First-principles data

According to r2SCAN, Ni2NbAl in P63/mmc (remark: metallic, and in good metals electrons carry most of the heat) has a Pugh ratio (K/G) of 2.10, a vl of 6.60 km s⁻¹, a shear sound velocity of 3.56 km s⁻¹, a Debye sound velocity vD of 3.98 km s⁻¹, a θ_Debye of 498 K and a minimal lattice thermal conductivity (k_min) of 1.4 W/(m·K). Experiment gives Ni2NbAl (Fm-3m) a Debye temperature of 280 K (calorimetric, low-temperature specific heat).
At the r2SCAN level, FePt4 in R-3m (remark: metallic, and in good metals electrons carry most of the heat) shows a Pugh ratio (K/G) of 3.37, a vl of 4.29 km s⁻¹, a shear sound velocity of 1.98 km s⁻¹, a Debye sound velocity vD of 2.23 km s⁻¹, a θ_Debye of 270 K and a minimal lattice thermal conductivity (k_min) of 0.76 W/(m·K).
At the r2SCAN level, Zr2Co3Ni in R-3m (remark: metallic, and in good metals electrons carry most of the heat) shows a Pugh ratio (K/G) of 2.41, a vl of 5.47 km s⁻¹, a shear sound velocity of 2.83 km s⁻¹, a Debye sound velocity vD of 3.17 km s⁻¹, a θ_Debye of 391 K and a minimal lattice thermal conductivity (k_min) of 1.1 W/(m·K).
According to r2SCAN, Al3CrS6 in R3 has a Pugh ratio (K/G) of 1.53, a vl of 6.96 km s⁻¹, a shear sound velocity of 4.11 km s⁻¹, a Debye sound velocity vD of 4.56 km s⁻¹, a θ_Debye of 521 K and a minimal lattice thermal conductivity (k_min) of 1.2 W/(m·K).